Computed values

alpha-ZrSi (space group Pnma) by MS-PBEl (remark: doubtful: it includes the strain energy of another functional's geometry) -> formation energy per atom -0.91 eV per atom; vs measured: formation enthalpy -0.802 eV/atom (FeB type, 298 K)
HfNiGe (space group P-6m2) by PBEsol+DMFT -> largest persistent d-electron local moment in the paramagnet 0.050 μ_B, max. d-shell μ_inst 1.003 μ_B, mass enhancement m*/m 1.122
MoWFe2Pt4 (space group P4/mmm), 1 + 1 superlattice by r2SCAN -> total magnetic moment per atom 0.88 μB per atom
CoCuNiSi3 (space group R3m) by PBEsol -> formation energy per atom -0.33 eV per atom
Ag2ScInS4 (space group P2221), 2/2 superlattice by HLE17 (remark: doubtful) -> directionally averaged hole effective mass (harmonic mean) 2.316 mₑ
SmCoSi (space group P4/nmm) by MACE-MPA-0 (machine-learned potential) -> cell volume per atom 18.6 A^3/atom
NaCl-type InAs by SOGGA -> K0 76 GPa; vs measured: bulk modulus 40.6 GPa (rock-salt, high-pressure phase, extrapolated to zero pressure, EDXD)
Ca4Co3Ir3Pb2 (space group R-3m), 2/2 superlattice by PBEsol -> total magnetic moment per atom 0.27 μB per atom
IrIn2Sn2 (space group P4/nbm), 2/2 superlattice by PBEsol -> cell volume per atom 23.2 A^3/atom
Fe2RbSe2 (space group I4/mmm) by PET-OMat-S (machine-learned potential) -> G_VRH 18.56 GPa, Hill-averaged Young's modulus 43.53 GPa, second-order elastic constant C11 40.88 GPa, second-order elastic constant C12 3.69 GPa, second-order elastic constant C13 17.27 GPa, second-order elastic constant C33 46.59 GPa
YAgTe2 (space group P-3m1) by PBEsol -> cell volume per atom 27.3 A^3/atom
A15 Nb3Ge (space group Pm-3n) by LAK -> electronic density of states near the Fermi level (within about 0.4 eV) 1.027 states/eV per atom
Mn2Mo2Fe (space group P4/m), 1/1 superlattice by PBEsol -> cell volume per atom 12.6 A^3/atom
Nb2Cu (space group I4/mcm) by MS-PBEl (remark: doubtful: it includes the strain energy of another functional's geometry) -> formation energy per atom 0.06 eV per atom
Ti2W4MnCo (space group P-4m2), 1/1 superlattice by PBEsol+DMFT -> calculated energy gap 0.00 eV
2H-AgGaO2 by OFR2 -> cell volume per atom 11.9 A^3/atom; vs measured: AgGaO2 (Pna21): volume 13.59 Å³/atom (293 K, diffraction)